Computed values

Within HSE12s+SOC, Hf4Bi5Sb3 (Fmm2) is found to have a cell volume per atom of 25.7 Å³/atom. Ba6TiO8 (Fm-3m) was studied in DFT-PBEsol, where its cell volume per atom equals 19.6 Å³/atom. As measured, CoCuO2 (R-3m) has a volume of 10.05 Å³/atom (diffraction). delafossite CoCuO$_{2}$ (No. 166) was studied in PET-OMAD-S (machine-learned potential), where its cell volume per atom equals 9.6 Å³/atom. Au8Ga2Sb (C2/m) was studied in DFT-PBEsol, where its cell volume per atom equals 17.7 Å³/atom. Within optPBE-vdW, NbTi$_{3}$S$_{8}$ (No. 164) is found to have a cell volume per atom of 19.9 Å³/atom. Within DFT-r2SCAN, B$_{2}$PSb (No. 160) is found to have a cell volume per atom of 14.8 Å³/atom. Within SevenNet-0 (machine-learned potential), In$_{3}$AlN$_{4}$ (No. 221) is found to have a cell volume per atom of 12.2 Å³/atom. Within DFT-r2SCAN, NiCuO$_{2}$ (No. 98) is found to have a cell volume per atom of 10.2 Å³/atom.